Computed values

Calculations on MnFe₅Ga₄ [No. 123] (+1.12% shear strain between [100] and [001]) with OFR2 yield a calculated band-gap energy of 0.0 eV.
Calculations on SrPtTeO6 [P312] with DFT-HSE06 yield a calculated band-gap energy of 4.1 eV.
Calculations on C8H6N2O2Se4 [P-1] (+1.6% biaxial strain in the (100) plane, other dimensions held) with N12-SX yield a calculated band-gap energy of 1.4 eV.
Calculations on NiCu₂Al₃ [No. 123] (on the lattice of AuCu2Al3) with optB88-vdW yield a calculated band-gap energy of 0.0 eV.
Calculations on BaZrO₃ [No. 140] (+2.25% shear strain between [100] and [001]) with DFT-HSE06 yield a calculated band-gap energy of 4.8 eV. As measured, unstrained BaZrO3 (Pm-3m) has a band gap of 4.93 eV (powder, diffuse reflectance).
With DFT-PBEsol, we obtain for Ga4Al3As7 [C2] (C2 order with 48% unlike pairs) a calculated band-gap energy of 1.0 eV.
With GW (G₀W₀@r2SCAN), we obtain for C₁₄H₄Se₁₂ [No. 2] (on the lattice of C14H4S12) a calculated band-gap energy of 1.6 eV.
Calculations on NiSi [No. 59] (+2.25% shear strain between [001] and [010]) with DFT (LDA) yield a calculated band-gap energy of 0.0 eV. Measurements on unstrained NiSi (Pnma) find a band gap of 0 eV (a metal, no gap).